{"compound": "Y3SnN", "space_group": "Pm-3m", "method": "r2SCAN", "computed energy band gap [eV]": 0.00}
{"compound": "Cs2OsO4", "space_group": "I-42d", "method": "HSE06", "computed energy band gap [eV]": 2.21}
{"compound": "NaBrCl4", "space_group": "P4/mbm", "method": "HSE06", "computed energy band gap [eV]": 2.99}
{"compound": "LiHF2 (lithium hydrogen fluoride)", "space_group": "Pnnm", "method": "HSE06", "computed energy band gap [eV]": 10.90}
{"compound": "Cs4BaI6", "space_group": "Immm", "method": "HSE06", "computed energy band gap [eV]": 4.51}
{"compound": "Li3ScAs2", "space_group": "P-3m1", "method": "HSE06", "computed energy band gap [eV]": 0.28}
{"compound": "NaCu2TaSe4", "space_group": "P-42m", "method": "HSE06", "computed energy band gap [eV]": 2.41}
{"compound": "CuNbBr3Cl3", "space_group": "R3", "method": "r2SCAN+D4", "computed energy band gap [eV]": 0.71}
{"compound": "KSnAs", "space_group": "R3m", "expt.": "KSnAs (P63mc): optical gap 0.65 eV (from a Tauc plot for an indirect gap, at an unstated temperature, by diffuse reflectance)", "method": "HSE06+D3", "computed energy band gap [eV]": 1.18}
{"compound": "Li2ZnGeTe4", "space_group": "I-4", "method": "HSE06", "computed energy band gap [eV]": 1.74}
{"compound": "Sr2PBr", "space_group": "R-3m", "method": "r2SCAN+rVV10", "computed energy band gap [eV]": 1.76}
{"compound": "LiCa2AlC2", "space_group": "Ibam", "method": "r2SCAN+rVV10", "computed energy band gap [eV]": 0.90}
{"compound": "BiScS3", "space_group": "Pnma", "method": "HSE06", "computed energy band gap [eV]": 2.40}
{"compound": "beta-caesium chloride", "expt.": "CsCl (Pm-3m): band gap 8.2 eV", "method": "HSE06", "computed energy band gap [eV]": 6.25}
{"compound": "RbGaSbH", "space_group": "P3m1", "method": "HSE06", "computed energy band gap [eV]": 1.35}
{"compound": "BiBr3 (bismuth(III) bromide)", "space_group": "Pnnm", "method": "r2SCAN+D4", "computed energy band gap [eV]": 2.82}